compound, space group, system, theory, remark, result, experimental value
trigonal Sn3S2Se4, #156, -, PET-OMAD-S+D3(BJ) (machine-learned potential), doubtful: it relaxed to a cell whose proportions differ from the given one's by over 8%, bulk modulus B 43 GPa, -
cubic TiSc3N4, #221, -, WC, without LO-TO splitting, highest-frequency Γ mode without LO–TO splitting 568 1/cm, -
trigonal ZrSiC2, #156, -, PBE, -, crystallographic density D_x 4.419 g/cm^3; nearest-neighbor distance averaged over all atoms 2.000 Å; a-axis lattice constant 3.326 Å; lattice parameter c 11.24 Å; ⟨d⟩ from the Zr site to its 4 NNs 2.151 Å, -
cubic Co5C8, #216, -, PBEsol, -, magnetic moment 0.08 μ_B/atom, -
GaS, -, sheet, HSE06@PBE, -, calculated electronic band gap 3.27 eV, -
monoclinic ordered Sn0.25Ge0.625Si0.125, #6, under uniaxial strain of +1.5% in the [100] direction, PET-OMAD-S (machine-learned potential), -, E_strained − E_unstrained 1.407 meV per atom; uniaxial stress (tension positive) 1.191 GPa, -
MgS, P3m1, -, r2SCAN, -, V/N 22.7 A^3/atom, MgS (Fm-3m): volume 17.61 Å³/atom (diffraction)
Sr2PtTeO6, I4/m, -, PET-OMat-S (machine-learned potential), without LO-TO splitting, highest-frequency Γ mode without LO–TO splitting 537 1/cm, -
hexagonal ordered Ba0.5Ca0.5O, #187, -, PBE, -, CBM effective mass 0.66 mₑ, -
orthorhombic VNbN2, #25, -, WC, doubtful: it includes the strain energy of another functional's geometry, enthalpy of formation -1.29 eV atom⁻¹, -
trigonal Sn2PbSe3, #164, -, PET-MAD-S 1.6 (machine-learned potential), without LO-TO splitting, highest-frequency Γ mode without LO–TO splitting 150 1/cm, -
double perovskite MoMnBa2O6, #225, -, r2SCAN, -, magnetic moment 0.50 μ_B/atom, -
tetragonal ordered CdSe0.2Te0.8, #82, -, bond-order (force field), -, V/N 32.7 A^3/atom, -
body-centered cubic Nb, -, biaxially strained by +2% in the (001) plane, r2SCAN, -, V/N 18.3 A^3/atom, unstrained Nb (Im-3m): volume 18.07 Å³/atom (diffraction)
rhombohedral InGa2N3, #146, under uniaxial strain of -0.8% in the [0001] direction, r2SCAN, -, CBM effective mass 0.12 mₑ, -
ordered WSe1.5S0.5, -, sheet, r2SCAN+rVV10, -, CBM effective mass 0.35 mₑ, -
hexagonal TlScS2, #194, "+3.6% shear, axes [0001] and [1-100]", r2SCAN, -, nearest-neighbor distance averaged over all atoms 2.725 Å; shortest S nearest-neighbour distance 2.591 Å; longest S bond length in the first coordination shell 2.614 Å, -
MgSnZn2O4, P-42m, -0.8% uniaxial strain along [001], PBE, -, V/N 14.0 A^3/atom, -
GaAlN2, P3m1, -, HSE06@PBE, -, calculated electronic band gap 3.99 eV, -
orthorhombic TaRuO4, #65, pressurized to 15 GPa, PBEsol, -, V/N 10.5 A^3/atom, -
LaAu2AlO4, C2/m, at 10 GPa, PBEsol, -, V/N 13.6 A^3/atom, -
InGaAl4N6, P3m1, -, MACE-MPA-0+D3(BJ) (machine-learned potential), -, min. optical phonon freq. at Γ (imag. as negative) 69.89 1/cm, -
tetragonal VCdO3, #99, -, HSE06, -, magnetic moment 0.20 μ_B/atom, "VCdO3 (Pnma): net moment 0.2 μB/atom (roughly, at 2 K, by SQUID magnetometry, on a polycrystal)"
rhombohedral ordered In0.25Al0.75As, #160, -, PBE, -, hole eff. mass (directional harmonic avg.) 0.183 mₑ, -